Simulation summary

Compound, Space group, Case, Theory, Remark, Formation energy per atom [eV atom⁻¹], expt.
KLi6NaO8Pb2, P1, -, r2SCAN+rVV10, -, -1.70, -
C2N2Nb7Ta, Pm, -, r2SCAN, -, -0.79, -
rock salt SeSn, -, -, r2SCAN, -, -0.41, SeSn (SOL-B): formation enthalpy -22.6 kcal/mol (298 K)
Mo3S8W, Cm, -, PET-OMat-S+D3(BJ) (machine-learned potential), -, -1.00, -
STeZn2, R3m, -, SevenNet-0 (machine-learned potential), -, -0.58, -
CuO2Sn, P4mm, "2D sheet, 1 layer", SevenNet-l3i5 (machine-learned potential), doubtful: it includes the strain energy of another functional's geometry, -0.83, -
O5S3W4, Cm, "2D sheet, 1 layer", r2SCAN+rVV10, -, -1.58, -
Sr2CdSi2O7, P-421m, -, r2SCAN, -, -2.95, -
GeN4SiZn2, Pc, -, PBEsol, -, -0.58, -
BaO3Se, P21/m, -, PBEsol, -, -1.95, "formation enthalpy -1036.7 kJ/mol (powder, 298 K, solution calorimetry)"
B2 ClCs, -, -, LDA, -, -2.18, "formation enthalpy -442.9 kJ/mol, or -2.295 eV/atom (compiled standard enthalpy)"
tetragonal TlInTe2, I4/mcm, -, MACE-MPA-0 (machine-learned potential), -, -0.40, -